Computed values

Ir$_{3}$Ru$_{2}$PtSi$_{3}$ (Amm2, orthorhombic)
functional: PET-OMat-S (machine-learned potential)
lowest q = 0 optical phonon frequency ν$_{opt}$ (minus sign if imaginary): 19.16 cm^-1

NaLuSe$_{2}$ (R$\bar{3}$m, rhombohedral)
functional: GGA-PBE
remark: without LO-TO splitting
top zone-centre optical mode: 181 cm^-1

WMo$_{6}$C$_{7}$ (P$\bar{6}$m2, hexagonal), at 2 gigapascals
functional: GGA-PBEsol
calculated bandgap: 0.00 eV

MoReS$_{2}$Te$_{2}$ (Imm2, orthorhombic), biaxial ε$_{∥}$ = -1.2%, (001) plane
functional: GGA-PBEsol
atomic volume: 21.1 Å3/atom

WCo$_{3}$PtNi$_{3}$ (P$\bar{4}$m2, tetragonal), -1% [110] uniaxial strain
functional: r²SCAN
mean lateral strain ε$_{lat}$: 0.258 %

ordered Mg$_{0.5}$Zn$_{0.5}$O (R3m, rhombohedral), biaxial ε$_{∥}$ = +2.4%, (0001) plane
functional: GGA-PBEsol
lowest q = 0 optical phonon frequency ν$_{opt}$ (minus sign if imaginary): 124.6 cm^-1
average high-frequency dielectric constant: 3.959

RuCoSi$_{2}$ (P4/mmm, tetragonal)
functional: MACE-MPA-0 (machine-learned potential)
lowest q = 0 optical phonon frequency ν$_{opt}$ (minus sign if imaginary): 121.3 cm^-1

Li2PbSn (P4/mmm), -3% uniaxial strain along [110]
functional: MACE-MPA-0 (machine-learned potential)
atomic volume: 21.7 Å3/atom

ordered Sn$_{0.1}$Ge$_{0.8}$Si$_{0.1}$ (Cm, monoclinic)
functional: GGA-PBEsol
enthalpy of formation: 0.03 eV/atom

La$_{3}$AgGeS$_{7}$ (P6$_{3}$, hexagonal), biaxial ε$_{∥}$ = -2%, (0001) plane
functional: SevenNet-0+D3(BJ) (machine-learned potential)
atomic volume: 22.0 Å3/atom

wurtzite gallium(III) nitride (P6$_{3}$mc, hexagonal)
functional: PET-OMAD-S (machine-learned potential)
atomic volume: 11.4 Å3/atom
measured: volume = 11.52 Å³/atom (diffraction)

Rb2AgInCl6 double perovskite (Fm-3m), -1.5% biaxial strain in the (001) plane
functional: HSE06@PBE
calculated bandgap: 2.22 eV

CoAuSn$_{8}$ (C222, orthorhombic)
functional: optB86b-vdW
enthalpy of formation: -0.12 eV/atom

corundum-type vanadium trioxide
functional: HSE
net spin moment: 0.00 μ_B/atom

cubic titania (Fm$\bar{3}$m, cubic)
functional: r²SCAN
atomic volume: 9.2 Å3/atom
measured: TiO2 (P42/mnm): volume = 10.41 Å³/atom (diffraction)

TiTa$_{2}$V$_{5}$C$_{4}$ (P3m1, trigonal)
functional: SevenNet-l3i5 (machine-learned potential)
incompressibility: 200 GPa

cubic tungstic oxide
functional: HSE06@PBE
calculated bandgap: 2.13 eV
measured: WO3 (P21/c): band gap = 2.7 eV (n-type)

MoNi2Sn (Fm-3m), +0.5% biaxial strain in the (001) plane
functional: MACE-MPA-0 (machine-learned potential)
total energy per atom referenced to zero strain: -0.193 meV/atom
mean biaxial stress (tension positive): -0.396 GPa

ordered Mg$_{0.4}$Cd$_{0.2}$Zn$_{0.4}$O (R3m, rhombohedral), R3m ordered phase, 10% dissimilar pairs
functional: GGA-PBE
calculated bandgap: 0.15 eV

SnSiGe2 (P-4m2)
functional: LDA
atomic volume: 24.1 Å3/atom

Zr$_{2}$Fe$_{3}$Ga (P6$_{3}$/mmc, hexagonal)
functional: GGA-PBE
net spin moment: 0.59 μ_B/atom

calcite-type gallium orthoborate
functional: r²SCAN
enthalpy of formation: -2.37 eV/atom

ScYN2 (P3m1)
functional: mBJ
electron effective mass: 0.82 m₀

hexagonal Ni$_{2}$In (P6$_{3}$/mmc, hexagonal)
functional: rev-vdW-DF2
calculated bandgap: 0.00 eV

α-PbO2 (Pbcn)
functional: PET-OMat-S (machine-learned potential)
atomic volume: 14.4 Å3/atom
measured: volume = 13.49 Å³/atom (diffraction)

PdReTe$_{4}$ (P$\bar{3}$m1, trigonal), at 1.5 gigapascals
functional: rev-vdW-DF2
lattice parameter along the a axis: 3.925 angstrom
c-axis lattice parameter: 11.06 angstrom
ρ$_{calc}$: 9.039 g/cm³
mean NN distance: 2.692 angstrom
min. Te–1NN distance: 2.679 angstrom
longest center-to-vertex distance in the Te coordination polyhedron: 2.705 angstrom

GeTiO3, sheet
functional: PBEsol+U
remark: doubtful
ionization potential: 5.69 eV

Li$_{2}$SnWO$_{6}$ (P4/m, tetragonal), at 5 gigapascals
functional: GGA-PBEsol
atomic volume: 10.9 Å3/atom

Ti2SiGe (C2/m), +1% biaxial strain in the (001) plane
functional: GGA-PBEsol
longest center-to-vertex distance in the Ge coordination polyhedron: 2.899 angstrom
strain component in the direction normal to (001): -0.806 %

Mn2SSe (P-6m2), +1% uniaxial strain along [1-100]
functional: LAK
calculated direct band gap: 1.050 eV

beta-tin(II) selenide
functional: rev-vdW-DF2
ρ$_{calc}$: 6.127 g/cm³
mean NN distance: 2.741 angstrom
lattice parameter along the a axis: 4.265 angstrom
unit-cell parameter b: 11.76 angstrom
c-axis lattice parameter: 4.274 angstrom
average distance from the Sn site to its 5 nearest neighbors: 2.968 angstrom
measured: SnSe (Pnma): density = 6.179 g/cm³ (273 K)

Zn$_{6}$S$_{2}$Se$_{3}$Te (Cm, monoclinic)
functional: GGA-PBEsol
lattice parameter along the a axis: 13.16 angstrom
unit-cell parameter b: 3.978 angstrom
c-axis lattice parameter: 11.20 angstrom
ρ$_{calc}$: 5.132 g/cm³
mean NN distance: 2.388 angstrom
angle between the a and c axes of the conventional cell: 115.1 degrees